Calculated properties

| compound | symmetry | system | theory | remark | result | measured |
|---|---|---|---|---|---|---|
| AgCu3Ni2Sn2 | Pm | +1% biaxial strain parallel to (001) | PBEsol | - | N(E) within ~0.2 eV of EF 0.440 states/eV per atom; E_strain 1.806 meV/atom; mean in-plane normal stress in the tension-positive convention 2.031 GPa | - |
| HfZrC2 | R-3m | - | AM05 | - | N(E) within ~0.2 eV of EF 0.147 states/eV per atom | - |
| Mn6AlGaC2 | Fm-3m | spins ferromagnetic | WC | - | magnetic moment 0.79 μB/atom | - |
| In2GaAl2P5 | R3m | - | r²SCAN | - | V/N 22.5 Å³/atom | - |
| Cd8S4Se3Te | Pm | under uniaxial strain of +1% in the [001] direction | Stillinger-Weber (force field) | - | E_strain 0.744 meV/atom; axial stress under uniaxial loading (tensile positive) 0.897 GPa | - |
| zinc-blende ScN | F-43m | - | PBE | - | εs 13.4 | ScN (Fm-3m): static permittivity = 29.5 (film, spectroscopic ellipsometry) |
| Cu2NiSn | Cmcm | -1% biaxial strain parallel to (001) | LDA | - | N(E) within ~0.2 eV of EF 0.408 states/eV per atom; E_strain 2.057 meV/atom; mean in-plane normal stress in the tension-positive convention -2.416 GPa | - |
| Ca2SO | P4/mmm | - | vdW-DF-C09 | - | Debye characteristic temperature from elastic data 542.1 K | - |
| VWN2 | Imm2 | -3% [100] uniaxial strain, lateral dimensions fixed | PBE | - | computed Eg 0.00 eV | - |
| CdHgSe2 | P-4m2 | - | r²SCAN+D3(BJ) | - | elastic stiffness c33 62.44 GPa; elastic stiffness c44 21.14 GPa; ν (Hill average) 0.379; polycrystalline P-wave velocity 3.258 km/s; transverse wave speed cT in a polycrystalline solid 1.437 km/s; Debye characteristic temperature from elastic data 157.4 K | - |
| 4H-ZnS | - | +0.8% biaxial strain parallel to (10-10) | HSE06@PBE | - | computed lowest direct bandgap 3.360 eV | unstrained ZnS (4H, P63mc): band gap = 3.85 eV |
| Zn2HfSiO6 | P21/c | - | LAK | doubtful: it includes the strain energy of another functional's geometry | formation energy -2.63 eV/atom | - |
| Mo3W5N8 | C2/m | +1.2% uniaxial strain along [001] | PBE | - | maximum first-shell bond length around nitrogen 2.216 Å; mean ε_trans -0.287 % | - |
| PbSnSeTe | R3m | - | PBE | - | formation energy -0.45 eV/atom | - |
| BaPbTi2O6 | P4/mmm | at 15 GPa | PBEsol | - | computed lowest direct bandgap 1.883 eV | - |
| ScPt2In3 | R3m | - | PBE | - | formation energy -0.66 eV/atom | - |
| Pb2ZrTiO6 | I4mm | at 5 gigapascals | MACE-MPA-0 (machine-learned potential) | - | enthalpy difference with respect to the P4/mmm structure -31.36 meV/atom | - |
| SnGe | Pmma | - | PBE+D3 | doubtful | N(E) within ~0.2 eV of EF 0.105 states/eV per atom | - |
| BaCaHf2O6 | Pm | - | r²SCAN | doubtful: it includes the strain energy of another functional's geometry | formation energy -3.58 eV/atom | - |
| GeSnS2Se2 | - | two-dimensional (2D) nanosheet, in-plane εxx = εyy = +2.4% | PBEsol | - | mean NN distance 2.534 Å; thickness t measured between outermost atomic centres 3.128 Å; shortest Ge–neighbor distance in the first coordination shell 2.500 Å; maximum first-shell bond length around germanium 2.558 Å | - |
| Cd4Te3Se | P-43m | - | LDA | - | a 6.324 Å; ρ 5.985 g/cm³; mean NN distance 2.691 Å | - |
| LiSb2 | Cmcm | +1.5% biaxial strain parallel to (100) | PBEsol | - | computed Eg 0.00 eV | - |
| BaSrZrPbO6 | Pmmm | - | HSE03 | - | computed lowest direct bandgap 3.261 eV | - |
| ScSbSe2Te | - | sheet, +0.5% biaxial strain in its plane | LDA | doubtful | ionization potential 4.87 eV | - |